DFT results

| formula | space group | system | method | remark | result | expt. |
|---|---|---|---|---|---|---|
| TaW2Mo intermetallic | #35 | (010)-oriented surface, thickness t = 6.8 Å | LDA | - | D(E) averaged from about 0.2 eV below to about 0.2 eV above E_F 0.952 states/eV per atom | - |
| As2 Ga3 Sb1 (100) | #5 | thickness t = 18.5 Å | PBEsol | - | average nearest-neighbor distance 2.478 Å; z_max − z_min of the slab's atomic positions 17.20 Å; closest atom–atom distance 2.417 Å | - |
| KIn2Ga2 intermetallic | #139 | neutral K_In defect, supercell of 25 atoms | PBEsol | - | D(E) averaged from about 0.4 eV below to about 0.4 eV above E_F 0.322 states/eV per atom | - |
| wurtzite H4NF | - | neutral V_H defect (site 1 of 2), supercell of 36 atoms | r2SCAN | - | average nearest-neighbor outward relaxation at the defect site 0.106 Å; largest displacement of a host atom 0.238 Å | - |
| Hf4TaC5 (hafnium tantalum carbide) | #87 | neutral V_C defect (next to 4 Hf and 2 Ta), 30-atom supercell, elemental reference states | r2SCAN | - | ΔE_f 1.45 eV | - |
| ordered Si0.5Ge0.375Sn0.125 | #156 | neutral V_Si defect (next to 1 Si and 3 Sn), 32-atom supercell, elemental reference states | LDA | doubtful: it includes the strain energy of another functional's geometry | ΔE_f 1.69 eV | - |
| CsCl-type iron rhodium | - | - | LDA | - | magnetization M 2.02 μ_B/atom | saturation moment per atom 1.85 μB (CsCl-type, polycrystal, 52.0 at.% Rh; high-temperature ferromagnetic phase, extrapolated to 0 K, magnetization) |
| Cd2Al3CrS8 (cadmium aluminum chromium sulfide) | #166 | - | PBE | - | conduction-band effective mass 0.64 m0 | - |
| L10 iron palladium | - | - | PBE | - | D(E) averaged from about 0.2 eV below to about 0.2 eV above E_F 0.616 states/eV per atom; ⟨v_F⟩ 4.799 10⁵ m/s; spin polarisation in the vicinity of the Fermi level -57.44 %; maximum site-projected spin moment 2.918 μB | ordered moment 3.01 μB (for Fe, extrapolated from room temperature to 0 K, by neutron diffraction) |
| GaAlO3 (gallium aluminum oxide) | #155 | - | MACE-MPA-0 (machine-learned potential) | - | elastic tensor component C44 105.0 GPa; polycrystalline Poisson's ratio ν (Hill average) 0.277; longitudinal wave speed c_L in a polycrystal 8.581 km s⁻¹; transverse wave speed c_T in a polycrystalline solid 4.763 km s⁻¹; Debye characteristic temperature from elastic data 750.1 K | - |
| ordered MgI0.75Br1.25 | #8 | - | PET-OMAD-S+D3(BJ) (machine-learned potential) | - | heat of formation -1.63 eV atom⁻¹ | - |
| diantimony tritelluride (Sb2Te3) | - | sheet | r²SCAN+rVV10 | - | electron affinity (EA) 4.32 eV | - |
| Sc4AlGaN6 (scandium aluminum gallium nitride) | #8 | - | revPBE | - | harmonic mean of the directional hole effective masses 0.464 m0; formation energy referenced to the Cmc21 phases of Sc2AlN3 and Sc2GaN3 2.793 meV atom⁻¹ | - |
| S1 Se2 Te1 W2 | #156 | Br_Se defect (site 3 of 4), 8.33% Br-doped | vdW-DF-C09 | - | calculated gap between the highest occupied and lowest unoccupied levels 0.000 eV | - |
| chalcopyrite copper gallium ditelluride | - | Sb_Te defect, substitution level 1/16 | PBEsol | - | substitution energy 0.75 eV | - |
| FeSe | P4/nmm | - | LDA | doubtful | D(E) averaged from about 0.2 eV below to about 0.2 eV above E_F 0.753 states/eV per atom; ⟨v_F⟩ 2.553 10⁵ m/s | - |
| HgBa2CuO4 (mercury barium copper oxide) | #123 | neutral V_O defect (5-fold site), 32-atom supercell, elemental reference states | MACE-MPA-0 (machine-learned potential) | - | ΔE_f 2.54 eV | - |
| AuCu2 intermetallic | #164 | - | PBE | - | length of lattice vector a 2.782 Å; unit-cell parameter c 6.429 Å; density ρ 12.49 g/cm^3; average nearest-neighbor distance 2.601 Å; closest atom–atom distance 2.523 Å | - |
| lead metaantimonate (PbSb2O6) | #162 | (11-20)-oriented surface, thickness t = 5.4 Å | HSE06 | - | calculated E_g 3.92 eV | PbSb2O6 (P-31m): optical gap 3.54 eV (taking the edge as indirect, at an unstated temperature, by diffuse reflectance, on a powder) |
| Cd6 S3 Se2 Te1 | #8 | neutral V_Cd defect (site 6 of 6), 36-atom supercell, elemental reference states | r2SCAN | - | ΔE_f 3.91 eV | - |
| AuCuO | Cmme | neutral O vacancy, 24-atom cell | PBEsol | - | calculated largest gap near E_F 0.590 eV; calculated gap between the highest occupied and lowest unoccupied levels 0.590 eV | - |
| VSnTe4 (vanadium tin telluride) | #10 | neutral v_V defect, supercell of 24 atoms | rVV10 | - | average nearest-neighbor outward relaxation at the defect site -0.122 Å; largest displacement of a host atom 0.630 Å | - |
| titanium orthosilicate (TiSiO4) | #44 | (110)-oriented surface, thickness t = 9.7 Å | LAK | doubtful: it includes the strain energy of another functional's geometry | γ_surf 1.43 J m⁻² | - |
| HgPBr | Cm | sheet, 1 layer | PBE+D3(BJ) | - | cleavage energy 0.39 J m⁻² | - |
| Cd3ZnSe4 | Pmm2 | - | LDA | - | harmonic mean of the directional hole effective masses 0.127 m0; G_H 19.26 GPa; isotropic Young's modulus in the Voigt–Reuss–Hill (VRH) scheme 52.13 GPa | - |
| HfTa2W3C6 (hafnium tantalum tungsten carbide) | #6 | - | PBE | - | V/N 10.9 A^3/atom | - |
| wolframite-type manganese tungsten oxide (001) | - | thickness t = 5.0 Å | PBEsol | - | electron affinity (EA) 4.18 eV | - |
| SiC | P3m1 | neutral H interstitial, 40-atom cell, from the pure elements | LDA | doubtful: it includes the strain energy of another functional's geometry | ΔE_f 2.63 eV | - |
| C6 Si5 Sn1 | #156 | - | revPBE+D3(BJ) | doubtful: it includes the strain energy of another functional's geometry | heat of formation -0.07 eV atom⁻¹ | - |
| dialuminum triselenide (Al2Se3) | #9 | (010)-oriented surface, thickness t = 6.7 Å | LDA | doubtful: it includes the strain energy of another functional's geometry | γ_surf 0.11 J m⁻² | - |
| ordered W0.8Mo0.2 | #166 | - | MACE-MPA-0 (machine-learned potential) | - | V/N 16.0 A^3/atom | - |
| TaNb3Mo2 | P-3m1 | - | PBE | doubtful: it includes the strain energy of another functional's geometry | formation energy referenced to the Pm-3m phases of TaNb and NbMo 6.633 meV atom⁻¹ | - |